When Sc2Ge2O7 [C2/m] (at 9 GPa) is calculated with r²SCAN, the lattice constant a is 6.500 Å, the lattice constant b is 8.453 Å, the lattice constant c is 4.848 Å, the density is 4.418 g/cm³ and the mean distance to the nearest neighbour is 1.788 Å.

We ran r²SCAN on orthorhombic NbB4 [Immm, no. 71] and found that its lattice constant a is 3.026 Å, its lattice constant b is 5.121 Å, its lattice constant c is 5.882 Å, its density is 4.961 g/cm³ and its mean distance to the nearest neighbour is 1.903 Å.

When ScNbMnFe [P42/mmc] is calculated with GGA-PBEsol, the lattice constant a is 4.313 Å, the lattice constant c is 6.067 Å, the density is 7.317 g/cm³, the mean distance to the nearest neighbour is 2.636 Å, the shortest distance from Mn to its first shell of neighbours is 2.636 Å and the longest distance from Mn to its first shell of neighbours is 2.636 Å.

When hexagonal Y3Pd2In3 [P-62m, no. 189] (biaxial ε∥ = -2.4%, (0001) plane) is calculated with r²SCAN, the lattice constant a is 7.496 Å, the lattice constant c is 3.782 Å, the density is 7.435 g/cm³, the mean distance to the nearest neighbour is 2.939 Å, the shortest distance from Y to its first shell of neighbours is 2.944 Å and the longest distance from Y to its first shell of neighbours is 2.944 Å.

When tetragonal MnPt3 [P4/mmm, no. 123] (biaxial ε∥ = +0.8%, (001) plane) is calculated with GGA-PBEsol, the lattice constant a is 2.762 Å, the lattice constant c is 7.582 Å, the density is 18.39 g/cm³, the mean distance to the nearest neighbour is 2.667 Å, the shortest distance from Pt to its first shell of neighbours is 2.636 Å and the longest distance from Pt to its first shell of neighbours is 2.810 Å.

When triclinic C6H8Al2O4 [P-1, no. 2] is calculated with rVV10, the lattice constant a is 4.991 Å, the lattice constant b is 5.058 Å, the lattice constant c is 8.244 Å, the density is 1.675 g/cm³, the mean distance to the nearest neighbour is 1.156 Å and the shortest distance from H to its first shell of neighbours is 0.980 Å.

We ran r²SCAN on monoclinic TiPtNi2Si4 [Pm, no. 6] (-3% uniaxial strain parallel to [001]) and found that its lattice constant a is 5.458 Å, its lattice constant b is 3.468 Å, its lattice constant c is 5.767 Å, its density is 7.192 g/cm³, its mean distance to the nearest neighbour is 2.336 Å and its shortest distance from Si to its first shell of neighbours is 2.260 Å.

When orthorhombic Fe5SbAs3 [Imm2, no. 44] is calculated with GGA-PBEsol, the lattice constant a is 3.727 Å, the lattice constant b is 9.733 Å, the lattice constant c is 6.864 Å, the density is 8.346 g/cm³, the mean distance to the nearest neighbour is 2.382 Å and the shortest distance from Sb to its first shell of neighbours is 2.489 Å.

When Mg4SSe3 [Pmn21] is calculated with r²SCAN, the lattice constant a is 8.333 Å, the lattice constant b is 7.216 Å, the lattice constant c is 6.714 Å, the density is 3.012 g/cm³ and the mean distance to the nearest neighbour is 2.496 Å.

When rhombohedral Ge4STe3 [R3m, no. 160] is calculated with HSE, the lattice constant a is 8.199 Å, the lattice constant c is 10.87 Å, the density is 5.553 g/cm³, the mean distance to the nearest neighbour is 2.625 Å, the shortest distance from Ge to its first shell of neighbours is 2.457 Å and the longest distance from Ge to its first shell of neighbours is 3.193 Å.

When Zr2CrMnCo2 [Cmcm] (+3% biaxial strain in the (100) plane) is calculated with GGA-PBEsol (remark: doubtful), the lattice constant a is 4.909 Å, the lattice constant b is 8.738 Å, the lattice constant c is 8.018 Å, the density is 7.865 g/cm³, the mean distance to the nearest neighbour is 2.573 Å and the shortest distance from Cr to its first shell of neighbours is 2.448 Å.

When VTi2Si2C5 [P3m1] (-1.5% biaxial strain in the (11-20) plane) is calculated with GGA-PBEsol, the lattice constant a is 3.155 Å, the lattice constant c is 12.94 Å, the density is 3.859 g/cm³, the mean distance to the nearest neighbour is 1.910 Å, the shortest distance from V to its first shell of neighbours is 1.921 Å and the longest distance from V to its first shell of neighbours is 1.933 Å.

When BaCaPb [Pnma] (at 3 GPa) is calculated with r²SCAN, the lattice constant a is 8.674 Å, the lattice constant b is 5.235 Å, the lattice constant c is 9.405 Å, the density is 5.982 g/cm³, the mean distance to the nearest neighbour is 3.301 Å and the shortest distance from Ba to its first shell of neighbours is 3.523 Å.

When cubic Mg2RuH6 [Fm-3m, no. 225] (pressure: 3 GPa) is calculated with HSE, the lattice constant a is 6.504 Å, the density is 3.760 g/cm³, the mean distance to the nearest neighbour is 1.805 Å, the shortest distance from Mg to its first shell of neighbours is 2.300 Å, the longest distance from Mg to its first shell of neighbours is 2.300 Å and the change in volume is -3.299 %.

We ran r²SCAN on Al2B6N5P3 [P3m1] (+1% uniaxial strain along [1-100]) and found that its lattice constant a is 2.972 Å, its lattice constant c is 19.70 Å, its density is 3.127 g/cm³, its mean distance to the nearest neighbour is 1.708 Å, its shortest distance from B to its first shell of neighbours is 1.553 Å and its longest distance from B to its first shell of neighbours is 1.965 Å.

We ran r²SCAN on tetragonal YZrN2 [P4/mmm, no. 123] and found that its lattice constant a is 3.343 Å, its lattice constant c is 4.723 Å, its density is 6.548 g/cm³ and its mean distance to the nearest neighbour is 2.361 Å.

When rhombohedral Cs2SnGeI6 [R3m, no. 160] (+1% uniaxial strain parallel to [11-20]) is calculated with GGA-PBEsol, the lattice constant a is 8.467 Å, the lattice constant c is 41.39 Å, the density is 4.696 g/cm³, the mean distance to the nearest neighbour is 3.201 Å, the shortest distance from Sn to its first shell of neighbours is 3.037 Å and the longest distance from Sn to its first shell of neighbours is 3.084 Å.

When monoclinic Mo4ReS9Te [Cm, no. 8] (biaxial ε∥ = -1.6%, (001) plane) is calculated with rVV10, the lattice constant a is 17.88 Å, the lattice constant b is 3.225 Å, the lattice constant c is 9.991 Å, the density is 5.712 g/cm³, the mean distance to the nearest neighbour is 2.445 Å and the shortest distance from Re to its first shell of neighbours is 2.409 Å.

We ran r²SCAN on monoclinic CoRhNi4Al8 [P2/m, no. 10] and found that its lattice constant a is 6.914 Å, its lattice constant b is 4.037 Å, its lattice constant c is 7.001 Å, its density is 5.530 g/cm³, its mean distance to the nearest neighbour is 2.423 Å and its β of the conventional cell is 109.7 °.

We ran GGA-PBEsol on MnFe2Pt2Pd5 [P4mm] (-0.8% biaxial strain in the (001) plane) and found that its lattice constant a is 2.714 Å, its lattice constant c is 18.93 Å, its density is 12.97 g/cm³, its mean distance to the nearest neighbour is 2.639 Å, its shortest distance from Fe to its first shell of neighbours is 2.603 Å and its longest distance from Fe to its first shell of neighbours is 2.714 Å.

Experiment gives TlNbOBr4 (C2) a = 13.049, b = 4.027, c = 7.706 Å (crystal structure determination, on the paper's own axes). We ran r2SCAN+rVV10 on monoclinic TlNbOBr4 [C2, no. 5] (biaxial ε∥ = +0.8%, (010) plane) and found that its lattice constant a is 13.17 Å, its lattice constant b is 3.958 Å, its lattice constant c is 7.726 Å, its density is 5.474 g/cm³, its mean distance to the nearest neighbour is 2.444 Å and its shortest distance from Br to its first shell of neighbours is 2.553 Å.

When Ta2V4FeIr [Pm] is calculated with GGA-PBEsol, the lattice constant a is 4.822 Å, the lattice constant b is 4.780 Å, the lattice constant c is 4.847 Å, the density is 12.09 g/cm³, the mean distance to the nearest neighbour is 2.447 Å and the β of the conventional cell is 90.11 °.

We ran r2SCAN+rVV10 on SnSi4C [P3m1] and found that its lattice constant a is 3.404 Å, its lattice constant c is 21.63 Å, its density is 3.720 g/cm³ and its mean distance to the nearest neighbour is 2.179 Å.

We ran r²SCAN on orthorhombic Al3B4P5As2 [Imm2, no. 44] and found that its lattice constant a is 3.490 Å, its lattice constant b is 3.500 Å, its lattice constant c is 36.07 Å, its density is 3.233 g/cm³, its mean distance to the nearest neighbour is 2.150 Å and its shortest distance from Al to its first shell of neighbours is 2.291 Å.